- Zr3S3Se2Te [Cm], -4.5% biaxial strain in the (001) plane: r2SCAN+D3(BJ) a-axis length 18.61 angstrom, length of lattice vector b 3.591 angstrom, unit-cell edge length c 6.406 angstrom, ρ 5.091 g/cm3, mean nearest-neighbour (NN) spacing 2.587 angstrom, min. Se–1NN distance 2.633 angstrom
- CO2 [Pa-3]: r2SCAN+rVV10 (remark: doubtful) a-axis length 5.442 angstrom; vs lab value: a = 5.62 Å
- C10H8Br2F2N2Pt [P-1], at 0.5 GPa: r2SCAN+D3(BJ) a-axis length 6.664 angstrom, length of lattice vector b 7.283 angstrom, unit-cell edge length c 7.589 angstrom, ρ 3.114 g/cm3, mean nearest-neighbour (NN) spacing 1.289 angstrom, mean radius of the first coordination shell around the bromine site 2.437 angstrom
- yttrium cobalt silicide (YCo2Si2) [I4/mmm], 20 GPa: r²SCAN a-axis length 3.731 angstrom, unit-cell edge length c 9.365 angstrom, ρ 6.699 g/cm3, mean nearest-neighbour (NN) spacing 2.333 angstrom, min. Y–1NN distance 2.893 angstrom, largest Y–ligand distance in the first coordination shell 2.994 angstrom; vs lab value: YCo2Si2 (I4/mmm) at ambient pressure: a = 3.888, c = 9.734 Å (powder, X-ray diffraction)